First-principles data

We ran r2SCAN+rVV10 on Tl2BaSn2Te4 (C2/m) (uniaxial [010] strain of +3%) and found that its volume is 36.2 Å³/atom.

When Na3Ag3Sb2 (R-3m) is calculated with HSE06, the volume is 26.5 Å³/atom.

We ran PET-MAD-S 1.6 (machine-learned potential) on Zn2SnSiN4 (I-4) and found that its shear modulus (Hill average) is 91.64 GPa, its Young's modulus (Hill average) is 233.3 GPa, its elastic constant C11 is 241.3 GPa, its elastic constant C12 is 129.8 GPa, its elastic constant C13 is 138.1 GPa and its elastic constant C33 is 245.0 GPa.

When BaCu2SnS3Se (P1) is calculated with GW (G0W0 from r2SCAN), the calculated band gap is 1.69 eV. When BaCu2SnS3Se (P31) is measured, the band gap is 1.8 eV.

We ran r2SCAN on CsAuS (Cmcm) and found that its calculated smallest direct gap is 2.371 eV.

When Lu4Se5S (P-1) (on the lattice of Y4Se5S) is calculated with HSE06, the calculated smallest direct gap is 2.479 eV.

We ran r2SCAN on rhombohedral LaAlO3 ([1-100], [11-20] shear strain component = +0.75%) (remark: without LO-TO splitting) and found that its top optical phonon is 767 cm-1.

When GaN ((10-10) plane strained biaxially by +2%) is calculated with PBEsol, the volume is 11.7 Å³/atom. As measured, unstrained GaN (P63mc) has a volume of 11.52 Å³/atom (diffraction).

We ran r2SCAN on Y2ZnGeO6 (R3) and found that its lowest optical phonon at the zone centre (negative if imaginary) is 147.2 cm⁻¹.

We ran TASK on BeGaAlSe4 (I-4) and found that its hole mass (harmonic mean over directions) is 0.520 m_e.

We ran r2SCAN on AgPS (Pnma) ((001) plane strained biaxially by +1.2%) and found that its lowest optical phonon at the zone centre (negative if imaginary) is 18.50 cm⁻¹.

We ran PBEsol on CdZn6O7 (R3m) and found that its elastic constant C44 is 25.78 GPa, its Poisson's ratio (Hill average) is 0.386, its longitudinal speed of sound in a polycrystal is 5.523 km/s, its transverse speed of sound in a polycrystal is 2.382 km/s and its elastic Debye temperature is 347.1 K.

When Sc3PdO (I4/mcm) is calculated with LDA, the density of states within about 0.2 eV of the Fermi level is 0.933 states/eV per atom.

We ran PBEsol on Mg5CdPt4Au2 (I4/mmm) (under 15 GPa pressure) and found that its volume is 14.7 Å³/atom.

We ran LDA on Sr2Sb (I4/mmm) and found that its volume is 34.4 Å³/atom. Experiment gives Sr2Sb (I4/mmm) a volume of 36.29 Å³/atom (diffraction).

We ran r2SCAN on AlVO4 (P2/c) and found that its lattice constant a is 4.346 Å, its lattice constant b is 5.354 Å, its lattice constant c is 4.693 Å, its density is 4.316 g/cm³, its mean distance to the nearest neighbour is 1.804 Å and its β of the conventional cell is 90.03 °.